crystal & space group & theory & atomic volume [A^3/atom] & observed \\
\hline
BaMgS$_{2}$ & Cmcm & r2SCAN+rVV10 & 26 & - \\
NaGaSiO$_{4}$ & P6$_{3}$ & r²SCAN & 13 & - \\
MoO$_{3}$ & P6$_{3}$/m & r²SCAN & 15 & MoO3 (Pnma): volume 12.68 Å³/atom (293 K, diffraction) \\
Ti$_{2}$FePt$_{2}$CuAl$_{2}$ & P-4m2 & r²SCAN & 14 & - \\
ordered Na$_{0.5}$Li$_{0.5}$MnBr$_{3}$ & R3 & r2SCAN+U+rVV10 & 25 & - \\
Zr$_{2}$CoCu & P2$_{1}$/m & r²SCAN & 17 & - \\
TiH$_{2}$I$_{3}$ & P6$_{3}$/mmc & r2SCAN+U+rVV10 & 31 & - \\
ScFe2GaC & Cmcm & r²SCAN & 13 & - \\
TcH$_{2}$Br$_{6}$ & C2/c & r2SCAN+rVV10 & 26 & - \\
TlBi$_{2}$ScO$_{6}$ & R3 & r²SCAN & 15 & - \\
Sc$_{7}$Fe$_{2}$Se$_{2}$ & Imm2 & r²SCAN & 20 & - \\
Y$_{3}$Mg$_{3}$IrCuGa & P-6 & r²SCAN & 22 & - \\
Pd3AuSn2Sb6 & R-3 & r²SCAN & 24 & - \\
PtGe$_{13}$Si$_{17}$P & P1 & r²SCAN & 21 & - \\
Cs2NaBiBr6 (cesium sodium bismuth bromide) & P2_1/c & r2SCAN+rVV10 & 36 & - \\
CsTlCdBr4 & P21/m & r2SCAN+rVV10 & 36 & - \\
SnSiSe$_{3}$ & P-31m & r2SCAN+rVV10 & 26 & - \\
Ba$_{2}$Mg$_{3}$AgSn$_{4}$ & P-4m2 & r²SCAN & 29 & - \\
CaIn$_{2}$Cl$_{6}$ & C2/c & r2SCAN+rVV10 & 32 & - \\
BaAg$_{2}$In$_{5}$ & Immm & r²SCAN & 26 & - \\
FeCo$_{6}$ & R-3 & r²SCAN & 11 & - \\
Cs2InGaS4 & Fddd & r2SCAN+rVV10 & 32 & - \\
SrSc(BO$_{3}$)$_{2}$ & R-3 & r²SCAN & 12 & - \\
ScZn$_{3}$ & P6$_{3}$/mmc & r²SCAN & 16 & - \\
ScPd$_{6}$Zn$_{3}$ & P2$_{1}$/m & r²SCAN & 15 & - \\
Rb$_{3}$Y$_{3}$NpS$_{8}$ & R-3m & r2SCAN+rVV10 & 29 & - \\
Cu$_{3}$Au$_{8}$Ga$_{2}$ & P2/m & r²SCAN & 17 & - \\
CsTl$_{2}$Zn$_{2}$Cl$_{7}$ & R32 & r2SCAN+rVV10 & 34 & - \\
C$_{18}$H$_{26}$N$_{4}$O$_{12}$Zn & P-1 & r2SCAN+rVV10 & 8 & - \\
intermetallic ErCo3Ga2 & P6/mmm & r²SCAN & 15 & - \\
LaCuTa2O7Cl & P4/mmm & r2SCAN+U & 15 & - \\
Zr$_{2}$ZnIn & P4/mmm & r²SCAN & 20 & - \\